Crystal & Symmetry & System & Method & Remark & Result \\
\hline
CsSr4Ge5 & Cmcm & (010) surface & GGA-PBE & - & work function 1.28 eV \\
Zr₂Bi & No. 139 & - & GGA-PBEsol & - & net magnetic moment 0.00 μB per atom \\
RaCuN & Cmcm & (110) surface & r2SCAN+rVV10 & - & work function 1.69 eV \\
ThAu₃ & No. 59 & - & r²SCAN & - & density 15.73 g/cm³; cohesive energy 4.75 eV/atom; states at Fermi level 0.51 per eV per atom \\
K₈(O₂)(PO₄)₂ & No. 12 & - & r²SCAN & - & hole self-trapping energy 1.44 eV; depth of the self-trapped hole's level 2.88 eV \\
Ga₄AsSb₃ at a strain of −2% & - & - & VASP (mBJ) & - & radiative coefficient B 0.856 10⁻¹⁰ cm³/s; log10 of the direct hole Auger coefficient Cp -28.73 cm⁶/s; height of the lowest X or L valley -0.334 eV \\
Cs₂PdCd₆ & No. 12 & - & r2SCAN+rVV10 & - & volume 36.6 Å³ per atom \\
Ca₈H & No. 225 & - & r²SCAN & - & net magnetic moment 0.00 μB per atom \\
P in Si(001) at −2% strain under Br at Δμ = 0 eV & - & - & r²SCAN & - & clearing potential -1.04 eV; mean surface stress 0.00437 N/m; distance to a phase boundary 1 eV \\
La₂Rh₃Si₅ & No. 72 & point defect Hᵢ & r²SCAN & - & binding energy of one added H atom -0.21 eV; volume that one added H atom takes up 3.2 Å³; change of the cell's net moment with one H atom added 0.00 μB \\
Ba₂RhPt₂ & No. 64 & - & r²SCAN & - & volume 25.0 Å³ per atom \\
Sr₂BN₂F & No. 62 & - & PBEsol ΔSCF, scaled to measurement & - & energy of Ce³⁺'s lowest 4f-5d absorption 2.96 eV; energy of Ce³⁺'s 5d-4f emission 2.45 eV \\
cadmium iodate & No. 41 & - & a hybrid's calculation of manganese's light (HSE06 ΔSCF on r2SCAN+U's structure, scaled to measurement) & - & energy of Mn²⁺'s emission 2.02 eV \\
aluminum-doped 4H-SiC with a doping concentration of 10^19.55 cm⁻³, grown at 1950 °C, an anion share of 1 and a hydrogen pressure of 10^−1 bar & - & - & HSE06 defect energies in mass action & hydrogen from H2 or its compound with the anion, whichever gives it the lower chemical potential & log10 of the holes per cm³ 18.36; log10 of the compensating charge per cm³ 15.66; supersaturation -0.376 eV \\
Dy₂CBr₂ & No. 166 & - & optB86b-vdW & - & density 7.05 g/cm³; energy above competing phases -18 meV/atom \\
Ba₅Nb₂O₁₀ & No. 5 & - & r²SCAN & - & density 6.11 g/cm³; cohesive energy 6.11 eV/atom \\